Simulation summary

| formula | symmetry | case | method | remark | result | lab value |
|---|---|---|---|---|---|---|
| AlGa₂ScO₆ | R-3 | R-3 ordering, 100% unlike pairs | HSE03 | doubtful: it includes the strain energy of another functional's geometry | total-energy difference E − E(ordered R3) 13.35 meV atom⁻¹ | - |
| ZnMg₅O₆ | C2/m | -3% biaxial (001) strain at constant perpendicular cell length | GGA-PBE | - | elastic strain energy 23.45 meV atom⁻¹; mean biaxial stress (tension positive) -13.50 GPa | - |
| ordered GeAs₀.₅P₀.₅ | - | two-dimensional (2D) nanosheet, ε_biax = +4.5% in plane | GGA-PBE | doubtful | EA 4.32 eV | - |
| Pd | Fm-3m | - | GGA-PBEsol | - | density of states within about 0.2 eV of the Fermi energy 2.153 states/eV per atom; mean Fermi speed 2.942 10⁵ m/s | - |
| Ta₂O₅ | C2/m | +2% biaxial (100) strain at constant perpendicular cell length | GGA-PBE | - | electron band mass 0.73 m_0 | - |
| TlZn₃PAs₂ | P-6m2 | -1% (0001) biaxial strain | PET-OMat-S (machine-learned potential) | - | V/N 22.1 Å³ per atom | - |
| K3TaO8 | I-42m | +0.75% biaxial strain in the (001) plane | r²SCAN+D3(BJ)-ATM | - | electron band mass 1.50 m_0 | - |
| AlGaBN₃ | C222₁ | - | MACE-MPA-0 (machine-learned potential) | - | Debye temperature ΘD from the average sound velocity 842.5 K | - |
| CrCuS₂ | R3m | - | GGA-PBEsol | - | minimum optical phonon frequency ω_min at the Γ point (imaginary modes negative) 90.64 cm^-1 | - |
| Sn₅SbAs₆ | Cm | - | SCAN | - | density of states within about 0.4 eV of the Fermi energy 0.369 states/eV per atom | - |
| NiCoSi₄ | P4/mmm | [001] axis strained uniaxially by -2% | PET-OMat-S (machine-learned potential) | - | elastic strain energy 1.496 meV atom⁻¹; axial stress under uniaxial loading (tensile positive) -1.952 GPa | - |
| Ni6Si2Ge | P-6 | at 5 GPa | GGA-PBEsol | - | density of states within about 0.2 eV of the Fermi energy 0.338 states/eV per atom | - |
| AlGaInSb₃ | P3m1 | - | MACE-MPA-0+D3(BJ) (machine-learned potential) | - | arithmetic mean of the Voigt and Reuss shear moduli 21.99 GPa; modulus of elasticity (Hill average) 57.77 GPa; C11 87.10 GPa; C12 35.86 GPa; C13 30.51 GPa; C33 96.79 GPa | - |
| NbW₂CN₂ | Cm | Cm ordering, 44% unlike pairs | PET-OMat-S (machine-learned potential) | - | V/N 11.3 Å³ per atom | - |
| PtSnSe₄ | P2/c | - | rev-vdW-DF2 | - | lattice parameter a 5.784 Å; b-axis lattice constant 7.641 Å; c 6.554 Å; density ρ 7.255 g/cm³; average nearest-neighbour interatomic distance 2.570 Å; β angle of the conventional unit cell 95.75 ° | - |
| InAs | P6₃/mmc | at 4 GPa | PBE+D3(BJ) | - | V/N 21.9 Å³ per atom | InAs (F-43m) at ambient pressure: volume 27.79 Å³/atom (diffraction) |
| TaRhCo2 | P4/mmm | - | SevenNet-0 (machine-learned potential) | - | bulk elastic modulus 223 GPa | - |
| fluorite TiO₂ | - | - | GGA-PBEsol | - | V/N 9.1 Å³ per atom | TiO2 (P42/mnm): volume 10.41 Å³/atom (diffraction) |
| Ga2NAs | P3m1 | +1% biaxial strain in the (10-10) plane | GGA-PBE | - | V/N 17.6 Å³ per atom | - |
| ordered Ge₀.₅Si₀.₅C | R3m | - | PBE0 | - | calculated Eg (direct) 4.392 eV | - |
| W3MoO12 | Amm2 | -2.4% uniaxial strain along [010] | PET-MAD-S 1.6 (machine-learned potential) | - | elastic strain energy 5.360 meV atom⁻¹; axial stress under uniaxial loading (tensile positive) -5.101 GPa | - |
| TiTaC | P3m1 | - | GGA-PBEsol | - | heat of formation -0.65 eV per atom | - |
| ZrS₂ | P-3m1 | - | LDA (VWN) | doubtful: it includes the strain energy of another functional's geometry | ΔE relative to P21/c 9.03 meV atom⁻¹ | - |
| B2 AlIr | - | at 8 GPa | r²SCAN | - | V/N 13.0 Å³ per atom | - |
| BP | R-3m | - | PET-OMat-S+D3(BJ) (machine-learned potential) | - | V/N 11.5 Å³ per atom | BP (F-43m): volume 11.68 Å³/atom (diffraction) |
| ordered Ga₀.₇₅Al₀.₂₅As | Pmm2 | -2% (100) biaxial strain | PET-OMAD-S (machine-learned potential) | - | minimum optical phonon frequency ω_min at the Γ point (imaginary modes negative) 65.21 cm^-1 | - |
| ordered GaAs₀.₅Sb₀.₅ | P-4m2 | in the In₂AsSb lattice | vdW-DF-cx | doubtful | arithmetic mean of the Voigt and Reuss shear moduli 23.26 GPa; modulus of elasticity (Hill average) 48.77 GPa; C11 52.19 GPa; C12 -2.39 GPa; C13 4.38 GPa; C33 44.77 GPa | - |
| ordered Hf₁.₅Zr₀.₅CN | C2/m | +1.2% (001) biaxial strain | GGA-PBE | - | calculated VBM–CBM gap 0.00 eV | - |
| FeMo₃N₄ | P2/m | [010] axis strained uniaxially by -3% | RPBE | - | density of states within about 0.2 eV of the Fermi energy 0.563 states/eV per atom; spin polarization ratio near the Fermi energy -6.80 %; maximum local spin moment 2.839 Bohr magnetons | - |
| Pt₂HfBa | Amm2 | - | PET-OMAD-S (machine-learned potential) | - | minimum optical phonon frequency ω_min at the Γ point (imaginary modes negative) 52.59 cm^-1 | - |
| AgNi₄Er | F-43m | - | PET-OMat-S (machine-learned potential) | - | V/N 13.9 Å³ per atom | - |
| CdFeO2 | P4/mmm | - | SevenNet-l3i5 (machine-learned potential) | - | bulk elastic modulus 135 GPa | - |